DFT results

SrAl₂O(BO₃)₂ (R3̄c) by DD-r2SCANH with spin-orbit coupling -> computed band-gap energy 8.94 eV
ordered SnTe₀.₈₇₅Se₀.₁₂₅ (R3m) by HSE06 -> computed band-gap energy 0.00 eV
Ta2PdS6 (C2/m) by vdW-DF3-opt2 -> computed band-gap energy 0.00 eV; vs experimental value: Ta2PdS6 (C2/m): band gap 0.82 eV (nanostructure, 3 layers)
Rb₃GaO₃ (C2/m) by r2SCANh -> computed band-gap energy 3.97 eV
MgZn₂Se₃ (Cc) by DD-RSH-CAM with spin-orbit coupling -> computed band-gap energy 3.39 eV
Sr₃PuN₄ (Fmm2) by HSE06 -> computed band-gap energy 1.19 eV
BaGe₇P₁₂ (R3̄) by HSE06 -> computed band-gap energy 1.64 eV; vs experimental value: band gap 1.6 eV (powder, diffuse reflectance)
YInSe3 (R3m) by DD-r2SCANH with spin-orbit coupling -> computed band-gap energy 1.67 eV
triclinic zinc molybdate by HSE06 -> computed band-gap energy 5.32 eV; vs experimental value: optical gap 3.96 eV (roughly, as the cut-off of a 2 mm thickness, at an unstated temperature, by optical transmission, on a single crystal)
Y5CuTe4 (I4/m) by HSE06 -> computed band-gap energy 0.00 eV
Ruddlesden–Popper Ba₃Zr₂O₇ by DD-RSH-CAM with spin-orbit coupling -> computed band-gap energy 5.93 eV
ordered Mg₀.₅Hg₀.₅O (R3̄m), start: r²SCAN by GW (G₀W₀@r2SCAN) -> computed band-gap energy 3.61 eV